Al₆GaP₄As₃ in #160, +1.6% (0001) biaxial strain by PBEsol → hole mass (harmonic mean over directions) 0.283 m_e, energy relative to the unstrained cell 5.768 meV/atom, mean in-plane stress, positive in tension 2.672 GPa
Ga5AlAs2Sb4 in C2, on the lattice of Ga5AlP2Sb4 by PBEsol → calculated band gap 0.48 eV
CoPt₆In in #123 by BEEF-vdW (remark: not the ground state) → density of states within about 0.2 eV of the Fermi level 1.091 states/eV per atom, spin polarisation near the Fermi level -17.92 %, largest spin moment on one atom 2.143 μB, magnetocrystalline anisotropy (positive for an easy axis) 0.285 meV/atom, magnetocrystalline anisotropy per volume (positive for an easy axis) 2.862 MJ/m³, orbital moment of the most magnetic element 0.028 μB
Y₂CuZn₄Ga₃ in #115 by r2SCAN → bulk modulus 91 GPa
Ag₈SiGe₃S₁₂ in #1 by SevenNet-l3i5+D3(BJ) (machine-learned potential) → volume 21.1 Å³/atom
TaP in #109, uniaxial strain ε = -2% along [001] by Hartree-Fock+SOC → energy relative to the unstrained cell 6.328 meV/atom, uniaxial stress, positive in tension -6.205 GPa
ICl₃ in #2, 1.5 GPa by HSE06+D3 → lattice constant a 5.337 Å, lattice constant b 5.645 Å, lattice constant c 8.185 Å, density 3.397 g/cm³, mean distance to the nearest neighbour 2.423 Å, shortest distance from I to its first shell of neighbours 2.332 Å; vs measured: ICl3 (P-1): a = 5.48 Å (X-ray diffraction, on the paper's own axes); ICl3 (P-1) at ambient pressure: density = 3.1107 g/cm³ (288 K)
Cd3MnS3Se in Amm2, -1% biaxial strain in the (001) plane by HSE06 → net magnetic moment 0.62 μB/atom
MgGa₂SSe₃ in #1, uniaxial strain ε = -1% along [001] by PBEsol → energy relative to the unstrained cell 0.421 meV/atom, uniaxial stress, positive in tension -0.508 GPa
CaInSn in #194, 2 GPa by PBEsol → volume 25.1 Å³/atom
Nb₅Fe₄Au in #123 by PBEsol → density 10.10 g/cm³, mean distance to the nearest neighbour 2.631 Å, lattice constant a 2.962 Å, lattice constant c 16.58 Å, mean distance from the Nb site to its first shell of neighbours 2.614 Å
FeSbO₄ in #109, ferromagnetic configuration by LDA → calculated band gap 0.00 eV
Pd3Bi2Se2 in C2/m by r2SCAN → shortest distance from Bi to its first shell of neighbours 2.787 Å, longest distance from Bi to its first shell of neighbours 3.067 Å
MgLa2GeO6 in R-3 by HSE06+BSE (remark: doubtful) → binding energy of the lowest direct exciton 0.584 eV, energy of the lowest bright exciton 5.695 eV, refractive index at 589 nm with excitons 2.128
C16H6N4O4 in P21, at 1.5 GPa by r²SCAN+D3(BJ) → lattice constant a 3.560 Å, lattice constant b 8.356 Å, lattice constant c 19.69 Å, density 1.807 g/cm³, mean distance to the nearest neighbour 1.203 Å, shortest distance from O to its first shell of neighbours 1.219 Å
Zn₃Hg₅Se₄Te₄ in #8, Cm ordering, 58% unlike pairs by r2SCAN → formation energy -0.36 eV/atom
Fe3N2 in I4/mmm, spins alternating (110) planes by r2SCAN → density 6.643 g/cm³, mean distance to the nearest neighbour 1.930 Å
PuGa₂ in #191 by r2SCAN → formation energy -0.59 eV/atom; vs measured: formation enthalpy = -189.9 kJ/mol (solution calorimetry)
LaCoGe₃ in #107, (001) biaxial strain, ε_∥ = +2%, ε_⊥ = 0 by PET-OMat-S (machine-learned potential) → energy relative to the unstrained cell 10.03 meV/atom, mean in-plane stress, positive in tension 4.016 GPa
Al₇InAs₈ in #164 by r2SCAN → volume 18.8 Å³/atom
SiF₄ in #15, -1% (001) biaxial strain by r²SCAN+D3(BJ) → energy relative to the unstrained cell 0.222 meV/atom, mean in-plane stress, positive in tension -0.262 GPa
HfZr₃Sb₂P₂ in #156 by PET-OMAD-S (machine-learned potential) → lowest optical phonon at the zone centre (negative if imaginary) 87.32 cm⁻¹
Au₂AgCu₂In in #156 by WC (remark: doubtful: it includes the strain energy of another functional's geometry) → formation energy 0.01 eV/atom
CdGeO₃ in #167 by RPA@r²SCAN → formation energy -1.59 eV/atom